Within WC, the (10-11) surface of NiSnO3 in R-3 (8.6 Å film) is found to have a magnetic moment of 0.40 μB per atom.
Within HSE06, Rb₄NiO₄ (010) in C2/m (d_slab = 12.7 Å) is found to have a magnetic moment of 0.22 μB per atom.
Within r2SCAN, Ru₂Co₃ in Immm is found to have a magnetic moment of 1.25 μB per atom.
AgCo₃CuAl₃ in P4mm was studied in AM05, where its magnetic moment equals 0.43 μB per atom.
Within PBEsol, Pr2O2Te in I4/mmm is found to have a magnetic moment of 0.80 μB per atom.
Within HSE12s, Co₂AgCu in R3m is found to have a magnetic moment of 0.99 μB per atom.
ZrTi₄Co (110) in P4/mmm (d_slab = 8.3 Å) was studied in LDA, where its magnetic moment equals 0.00 μB per atom.
Within HSE03, a (10-10)-oriented film of Fe₃Sn (around 9 angstroms thick, outermost tin swapped out for gallium) is found to have a magnetic moment of 2.10 μB per atom.
Within r2SCAN+rVV10, Ir₅Co₄ (110) in I4/mmm (d_slab = 11.0 Å) (remark: not the ground state) is found to have a magnetic moment of 1.12 μB per atom.
Ru₂CoAl₂ (101) in I4/mmm (d_slab = 9.0 Å) was studied in HSE06, where its magnetic moment equals 0.65 μB per atom.
Within r2SCAN, anti-ThCr2Si2-type Gd₂BiO₂ (100) (d_slab = 5.8 Å) is found to have a magnetic moment of 2.85 μB per atom.
Within r2SCAN, Cs₂ReFBr₅ (100) in I4mm (d_slab = 11.2 Å) (remark: not the ground state) is found to have a magnetic moment of 0.33 μB per atom.
Within PBEsol+SOC, MnNi₂ (001) in I4₁/amd (d_slab = 5.4 Å) is found to have a magnetic moment of 1.50 μB per atom.
Within HSE06, Nb₅Mn₄Ru (110) in P4/mmm (d_slab = 6.5 Å) is found to have a magnetic moment of 0.64 μB per atom.
Ti₄CoAg (110) in P4/mmm (d_slab = 8.3 Å) was studied in r2SCAN+rVV10, where its magnetic moment equals 0.38 μB per atom.
Within optPBE-vdW, Pt₂NiAg (110) in P4/mmm (d_slab = 3.9 Å) is found to have a magnetic moment of 0.34 μB per atom.
Within PBEsol, NiFe in I41/amd is found to have a magnetic moment of 1.62 μB per atom. In experiments on NiFe (alloy, Fm-3m), the saturation moment per atom is 1.64 μB (magnetic induction).
Within LDA, BaMn₂C₂ in I4/mmm is found to have a magnetic moment of 0.30 μB per atom.
Within LDA, MnFe₂MgN in P4/mmm is found to have a magnetic moment of 0.90 μB per atom.
Within PBEsol, the (11-20) surface of TaTi2O6 in P-31m (9.9 Å film) is found to have a magnetic moment of 0.11 μB per atom.
MnRhTe (110) in F-43m (d_slab = 8.6 Å) was studied in PBEsol, where its magnetic moment equals 1.33 μB per atom.
Within PBEsol+SOC, the (100) surface of U2SbN2 in I4/mmm (7.6 Å film) (remark: doubtful) is found to have a magnetic moment of 0.29 μB per atom.
FeCo₄Ni₂ (11-20) in R3m (d_slab = 3.7 Å) was studied in PBEsol, where its magnetic moment equals 1.63 μB per atom.
perovskite GdInO₃ (001) (d_slab = 8.3 Å) was studied in PBEsol, where its magnetic moment equals 1.40 μB per atom.